Calculated properties

Crystal  Space group  Case  Method  Remark  Result  experiment
LaY₅C₃Se₃  Cm, #8  -  vdW-DF3-opt1  -  mean atomic volume 20.4 A^3/atom  -
InAl3As2Sb2  R3m  -  MACE-MPA-0+D3(BJ) (machine-learned potential)  -  lowest zone-centre optic mode frequency (negative when imaginary) 38.65 cm⁻¹  -
MgRuO₄  -  (001) thin film, ≈10-Å-thick layer, indices in the ordered crystal's lattice basis  HSE06 hybrid DFT  doubtful  computed bandgap energy 0.48 eV  -
NbNiAl2  P4/mmm  -  HSE06 hybrid DFT  doubtful: it includes the strain energy of another functional's geometry  E_f -0.58 eV atom⁻¹  -
(110) B2 VTc surface  -  d_slab = 4.2 Å  DFT (PBEsol)  -  WF 4.59 eV  -
MnAu2Ga  Fm-3m  (110) surface, 6.7 Å film  DFT-LDA  -  net magnetic moment μ 1.04 Bohr magnetons per atom  -
(110) TaNbWMo surface  P4mm, #99  d_slab = 4.5 Å  vdW-DF-C09  -  density of electronic states g(E) within roughly 0.2 eV on either side of the Fermi level 1.452 states/eV per atom  -
HgO  C2/c  -  r2SCAN+D4  -  computed largest gap near EF 1.609 eV; computed highest occupied to lowest unoccupied eigenvalue gap 1.609 eV  HgO (Pnma): band gap 1.9 eV (powder)